DFT results

compound, symmetry, case, method, remark, result, experimental value
CrBaO3, #62, -, DFT (r2SCAN), -, bulk modulus 78 GPa, -
AlMo2Ge2, #127, -, DFT (r2SCAN), -, net magnetic moment μ 0.0 μB per atom, -
SnCu16Sr7O24, #25, -, r2SCAN+U, -, bulk modulus 96 GPa, -
GeS2, #227, -, r2SCAN+rVV10, -, shear modulus μ 41 GPa; elastic modulus 102 GPa, "GeS2 (amorphous): shear modulus 6.06 GPa (glass, listed for glass transition range), Young's modulus 20 GPa"
ordered Ga0.25Al0.75Sb, #121, (110) surface plane, DFT (r2SCAN), -, surface energy 0.6 J/m2, -
WSb2O6, P21/c, -, DFT (r2SCAN), -, V/N 14 Å^3/atom, "WSb2O6 (P-1): volume 14.04 Å³/atom (295 K, diffraction)"
InSiS3, #148, -, r2SCAN+rVV10, -, D_calc 3.66 g/cc; E_hull (compound itself excluded from the hull) -4 meV atom⁻¹; cohesive energy 4.06 eV per atom, -
CdHg2Na2S4, #60, -, r2SCAN+rVV10, -, D_calc 5.58 g/cc; E_hull (compound itself excluded from the hull) 13 meV atom⁻¹; cohesive energy 2.66 eV per atom, -
Bi2Ba7Te4, #1, (02-1) surface plane, r2SCAN+rVV10, may be polar, surface energy 0.6 J/m2, -
AuPd2Y5, #140, -, DFT (r2SCAN), -, D_calc 7.12 g/cc; cohesive energy 4.72 eV per atom; electronic density of states at the Fermi level N(EF) 0.86 per eV per atom, -
HgCaCs2F6, #146, -, DFT (r2SCAN), -, E_f -2.9 eV per atom, -
V4Al6Ca5O24, #98, -, "HSE06, of the electrons alone, at long wavelengths", -, index of refraction (n) 1.841; refractive index anisotropy (Δn) 0.015, -